Simulation summary

* Na2WReO6 [P21/c]: r2SCAN+rVV10 V/N 11.2 Å^3/atom
* Cr3Be [Pm-3n]: PBE V/N 10.7 Å^3/atom
* hexagonal Re3Ir [P6_3/mmc, No. 194]: PBE V/N 14.8 Å^3/atom
* monoclinic LiVO3: r2SCAN+U V/N 11.6 Å^3/atom
* tetragonal CsFeBr2F [I4/mmm, No. 139]: r2SCAN V/N 39.4 Å^3/atom
* trigonal ScSn2NbO6 [P-31c, No. 163]: r2SCAN+rVV10 V/N 16.4 Å^3/atom
* cubic Co2TiGa [Fm-3m, No. 225]: r2SCAN V/N 12.3 Å^3/atom; vs lab value: volume = 12.47 Å³/atom (diffraction)
* monoclinic Hg3Se2S [C2, No. 5]: HSE06+D3 V/N 24.3 Å^3/atom